Computed values

formula & space group & system & functional & result & expt. \\
\hline
orthorhombic HfNb$_3$C$_4$ & Cmmm, #65 & niobium-site scandium (site 1 of 2), 1 in every 12 substituted & HSE06 & density of states within about 0.4 eV of the Fermi level 0.249 states/eV per atom & - \\
orthorhombic Sr$_2$Cu & Pnma, #62 & strontium-site barium (site 1 of 2), 1 in every 16 substituted & r2SCAN & density of states within about 0.4 eV of the Fermi level 0.839 states/eV per atom & - \\
Bi2SbTe & R-3m & - & PBEsol & lowest optical phonon at the zone centre (negative if imaginary) 55.10 cm⁻¹ & - \\
Ba4Hg2AsP3 & Cm & - & r2SCAN & electron effective mass 0.19 m_e & - \\
orthorhombic La$_2$TiRh$_4$Si$_3$ & C222, #21 & silicon-site lead (4-fold site), 1 in every 9 substituted & PBEsol & density of states within about 0.4 eV of the Fermi level 0.681 states/eV per atom & - \\
D024 ZrPd$_3$ & - & - & EAM (force field) & volume 17.1 Å³/atom & volume 15.74 Å³/atom (diffraction) \\
CaCoOS & Cmc21 & - & r2SCAN+rVV10 & largest spin moment on one atom 2.254 μB & CaCoOS (P63mc): ordered moment 2.72 μB (for Co, 8 K, neutron powder diffraction) \\
orthorhombic KLi$_2$Sb(100) surface & Pmmn, #59 & 14.2 Å thin film & WC & electron affinity 2.79 eV & - \\